Simulation summary

CH₃Cl (#36); r2SCAN+D4; ρ_calc: 1.45 g/cm^3; energy above the convex hull of competing phases: 68 meV per atom
Na₂SiN₂ (#72), temperature: 20; self-consistent phonons (a learned potential corrected by r2SCAN, on DFT's structure as the potential relaxed it when warm); lowest static phonon frequency in the supercell at 20 K (SCPH, r2SCAN-corrected potential): -15 cm^-1; lowest cell-doubling ω_static (SCPH, 20 K, r2SCAN-corrected MLP): -15 cm^-1; lowest static optical phonon frequency at Γ (SCPH, r²SCAN-corrected potential, 20 K): 59 cm^-1; static ω of the lowest optical phonon at Γ (if polar, T = 20 K, SCPH, r²SCAN-corrected ML potential): 59 cm^-1; degree of anharmonicity at 20 K (SCPH, machine-learned potential corrected to r2SCAN): 0.17; SCPH atomic volume at 20 K using an r2SCAN-corrected potential: 12.52 Å^3/atom
Zn₃B₇O₁₃Cl boracite; r2SCAN+rVV10; cell volume per atom: 9.1 Å^3/atom
ordered InSe₀.₅S₀.₅ (#5); hybrid DFT (HSE06); calculated smallest direct gap: 1.74 eV
NaLi2BN2 (I4/mmm); hybrid DFT (HSE06); calculated band gap: 3.43 eV
LaPt3Si (P4mm); DFT (PBEsol); ξ_clean: 419 nm; λ × mean-squared phonon energy: 153 meV²; clean-limit London penetration depth: 55 nm; logarithmic average phonon frequency ω_log: 12.1 meV
Ba(OCN)I (#62); hybrid DFT (HSE06); calculated band gap: 5.64 eV
NaLi4InO4 (Pmmn); hybrid DFT (HSE06); calculated band gap: 3.81 eV
ε-FeO(OH) (Pmn21); r2SCAN+rVV10; net magnetization: 0.00 μB/atom
EuZnCl₄ (#88); r2SCAN+rVV10; cell volume per atom: 24.4 Å^3/atom
β-Pt₂Si; DFT (r2SCAN); average 700–1350 nm optical absorption per particle volume for a small spherical nanoparticle in water: 3.3 μm² per μm³; average 400–700 nm optical absorption per particle volume for a small spherical nanoparticle in water: 12.3 μm² per μm³
ZrO2 (P21/m); r2SCAN+rVV10; B_0: 170 GPa; vs experimental value: ZrO2 (P21/c): bulk modulus = 159 GPa (powder, 298 K, synchrotron X-ray diffraction under hydrostatic pressure)
LaNi₂Rh₃H₆ (#156); DFT (r2SCAN); ρ_calc: 8.35 g/cm^3; energy above the convex hull of competing phases: 68 meV per atom; cohesive energy (E_coh): 3.92 eV per atom; DOS at the Fermi level: 0.35 per eV per atom
InVO4 (Cmcm), temperature: 300; Boltzmann equation in PET-MAD, on a structure that the potential relaxed and DFT didn't; relative coherence contribution to the lattice thermal conductivity at 300 K (BTE, machine-learned potential): 2 %; 4-phonon scattering normalised by total scattering for heat-transporting modes at 300 K (phonon Boltzmann equation, MLFF): 6 %; phonon mean free path at 50% cumulative lattice thermal conductivity at 300 K (BTE, machine-learning potential): 85.6 nm
shandite-type Ni₃Sn₂S₂; DFT (r2SCAN); cell volume per atom: 16.3 Å^3/atom; vs experimental value: volume = 16.19 Å³/atom (diffraction)
TbHgTl₅Pb (#71); DFT (PBEsol); E_f: -0.13 eV per atom
TcRuOs7C (P3m1); DFT (r2SCAN); E_f: 0.04 eV per atom
IrGaSi (#216), wavelength: 532, thickness: 10; PBEsol, for the best-conducting or the mean polarisation; lowest plasmon resonance energy (max-conductivity or avg. polarization): 19.86 eV
LiDyPb₂ (#123); DFT (r2SCAN) (remark: 4f moments left out); net magnetization: 0.00 μB/atom
SrTiSiO5 (C2/c); DFT (r2SCAN); ρ_calc: 4.15 g/cm^3; energy above the convex hull of competing phases: 4 meV per atom; cohesive energy (E_coh): 6.47 eV per atom
NaNb₃Au₂ (#123); DFT (r2SCAN); net magnetization: 0.00 μB/atom
Ca₂Cu₂Ga (#71); anisotropic Eliashberg theory in PBEsol; T_c obtained by solving the anisotropic Eliashberg equations: 0.0 K
NiBe (Pm-3m); DFT (PBEsol); intrinsic resistivity at 300 K: 6.5 uOhm cm
Zr₄P₃Te₂ (#166); r2SCAN+rVV10; highest Drude plasma frequency along any direction: 4.25 eV; largest minus smallest principal plasma frequency: 3.43 eV